Calculated properties

* Hf5GaN4 (I4/m), at 6 GPa: r2SCAN+SOC average volume per atom 12.8 Å^3/atom
* epsilon-Cu3Sn (Pmmn), -2.4% equibiaxial strain in (010): GGA-PBEsol average volume per atom 13.6 Å^3/atom; vs expt.: unstrained Cu3Sn (Pmmn): volume 14.05 Å³/atom (diffraction)
* ordered Mg0.5Hg0.5S (R-3m): r2SCAN+D3(BJ) average volume per atom 23.6 Å^3/atom
* 2H delafossite YCuO2, -0.8% equibiaxial strain in (10-10): PET-OMat-S (machine-learned potential) average volume per atom 15.4 Å^3/atom
* Ni2HfGe2 (I4/mmm): SCAN average volume per atom 14.2 Å^3/atom
* Zr2VAl3 (R-3m), -2.4% uniaxial strain along [0001]: r²SCAN average volume per atom 17.5 Å^3/atom
* WCuIrRh (F222): GGA-PBEsol average volume per atom 13.6 Å^3/atom
* CsSrInBr6 (P312): GGA-PBEsol average volume per atom 41.8 Å^3/atom
* HfTiSi (P-62m): PET-OMat-S (machine-learned potential) average volume per atom 17.3 Å^3/atom
* NbNiSi (P-62m): optB86b-vdW average volume per atom 13.5 Å^3/atom
* Zn2Mg2SeTe3 (R3m), uniaxial strain ε = +2% along [11-20]: AM05 average volume per atom 29.4 Å^3/atom
* Al6AsSb5 (Pmm2): PET-MAD-S 1.6 (machine-learned potential) average volume per atom 28.4 Å^3/atom
* BaAl2S2Se2 (Cccm): LDA average volume per atom 25.7 Å^3/atom
* Ga3Al2AsP4 (Imm2): r²SCAN average volume per atom 20.8 Å^3/atom
* Sr2LaNbO6 (R-3): GGA-PBEsol average volume per atom 15.0 Å^3/atom
* ZrNiP (P-6m2): PET-OMat-S (machine-learned potential) average volume per atom 14.8 Å^3/atom
* LiHfIrGe (F-43m): GGA-PBEsol average volume per atom 14.9 Å^3/atom
* V5Os (Cmmm): HSE06 average volume per atom 13.0 Å^3/atom
* CaMgSe2 (R3m): r²SCAN average volume per atom 23.4 Å^3/atom
* ZrV3CN3 (Amm2): GGA-PBEsol average volume per atom 9.5 Å^3/atom
* RbLiMg3O4 (Cm): BEEF-vdW average volume per atom 13.2 Å^3/atom
* Ga3AlBP5 (R3m), uniaxial strain ε = -2.25% along [11-20]: HSE06 average volume per atom 18.4 Å^3/atom
* La2NBi (P4/nmm): r²SCAN average volume per atom 27.9 Å^3/atom
* Ga7N2P2As3 (R3m), +0.75% equibiaxial strain in (0001): GFN1-xTB (tight binding) average volume per atom 20.6 Å^3/atom
* ordered In0.8Al0.2P (R3m): BLYP+D3(BJ) average volume per atom 24.9 Å^3/atom
* indium oxide (In2O3) (P63/mmc), under 4 GPa pressure: LDA average volume per atom 12.7 Å^3/atom; vs expt.: In2O3 (R-3c) at ambient pressure: volume 12.61 Å³/atom (diffraction)
* HfMoS3Te (P3m1): rev-vdW-DF2 average volume per atom 21.4 Å^3/atom
* cubic perovskite calcium stannate: OFR2 average volume per atom 13.0 Å^3/atom; vs expt.: volume 10.97 Å³/atom (diffraction)
* V2Al3 (P4/m): r²SCAN average volume per atom 14.3 Å^3/atom
* CuHfN2 (P3m1): HSE06 average volume per atom 11.8 Å^3/atom
* In4PAsSb2 (Pmm2), under 6 GPa pressure: r²SCAN average volume per atom 28.2 Å^3/atom
* wurtzite gallium arsenide, -1% equibiaxial strain in (11-20): PET-OMAD-S (machine-learned potential) average volume per atom 22.4 Å^3/atom; vs expt.: unstrained GaAs (F-43m): volume 22.59 Å³/atom (diffraction)